{"compound": "YNbCoAu", "space_group": "Amm2", "system": "at 12 GPa", "method": "r2SCAN meta-GGA", "average DOS within approximately ±0.2 eV of the Fermi level [states/eV per atom]": 0.461, "average band velocity magnitude at EF [10⁵ m/s]": 3.789}
{"compound": "low cristobalite (silica)", "system": "P = 8 GPa", "experimental value": "SiO2 (P41212) at ambient pressure: volume 14.36 Å³/atom (301 K, diffraction)", "method": "Tersoff (force field)", "remark": "doubtful: it relaxed to a cell whose proportions differ from the given one's by over 8%", "cell volume per atom [Å³/atom]": 12.6}